First-principles data

At the r²SCAN level, CdZn2HgSe2Te2 (space group Cmm2) shows a volume of 28.8 Å³/atom.
According to PBE+U, α-Eu2GeS4 has a volume of 25.7 Å³/atom. As measured, Eu2GeS4 (P21/m) has a volume of 24.56 Å³/atom (diffraction).
According to PBE+D3(BJ), CuAsBr4 (space group C2/m) has a volume of 26.0 Å³/atom.
According to revPBE, rock-salt VH (space group Fm-3m) has a volume of 7.8 Å³/atom.
At the GGA-PBE level, Hf2TiN3 (space group C2/m) (C2/m site ordering) shows a volume of 11.1 Å³/atom.
At the PBE+D3(BJ) level, WTiSSe3 (space group P3m1) shows a volume of 19.7 Å³/atom.
According to GGA-PBE, V2CrFe (space group P4/mmm) has a volume of 12.1 Å³/atom.
According to GGA-PBE, Hf13Cr6Fe7 (space group R-3m) has a volume of 16.1 Å³/atom.
At the GGA-PBEsol level, Al6PAs2Sb3 (space group P3m1) (ε_biax = +2.25% in the (0001) plane) shows a volume of 26.4 Å³/atom.
According to PET-OMat-S (machine-learned potential), ordered Hf0.4Ti0.6N (space group C2/m) (+1.5% [001] uniaxial strain) has a volume of 10.6 Å³/atom.
At the GGA-PBE level, GaInBN3 (space group P3m1) shows a volume of 11.2 Å³/atom.
At the GGA-PBEsol level, GaAl2N2As (space group Cm) shows a volume of 14.0 Å³/atom.